First-principles data

When lanthanum copper oxytelluride (space group P4/nmm) is calculated with HSE06, the calculated minimum direct energy gap is 2.21 eV. When LaCuOTe (P4/nmm) is measured, the band gap is 2.4 eV (powder, optical measurement).
When Ni3Ta2S8 (space group Pbam) is calculated with r2SCAN, the net spin moment is 0.00 μB per atom.
We ran r2SCAN on BeTh3Si3H2 (space group P-62m) and found that its density ρ is 7.48 g/cc, its energy relative to the most stable decomposition products is 152 meV atom⁻¹, its cohesive energy Ec is 5.02 eV atom⁻¹ and its DOS at the Fermi level is 0.51 per eV per atom.
We ran r2SCAN on RbTaP2O8 (space group R-3) and found that its net spin moment is 0.00 μB per atom.
When cubic double perovskite BiLuBa2O6 is calculated with r2SCAN, the volume per atom is 15.5 Å3/atom.
We ran HSE06 on zinc indium sulfide (space group R3m) and found that its calculated minimum direct energy gap is 1.08 eV. Experimentally, ZnIn2S4 (P63mc) has a band gap of 2.46 eV (powder, diffuse reflectance).
We ran r2SCAN+rVV10 on Na2PdSn3 (space group P4/mmm) and found that its density ρ is 6.12 g/cc, its energy relative to the most stable decomposition products is 54 meV atom⁻¹, its cohesive energy Ec is 3.17 eV atom⁻¹ and its DOS at the Fermi level is 0.31 per eV per atom.
When NiZrSi (space group Pnma) is calculated with r2SCAN, the current spin polarization (I_maj − I_min)/(I_maj + I_min) is 0.0 %, the lowest plasma frequency ωp along any direction is 1.03 eV, the free-carrier plasma frequency along the direction where it is highest is 1.31 eV, the ρλ is 93.8 10⁻¹⁶ Ω m², the minimum ρλ over the transport axes is 76.3 10⁻¹⁶ Ω m² and the ρλ figure of merit along the least favorable axis is 126.5 10⁻¹⁶ Ω m².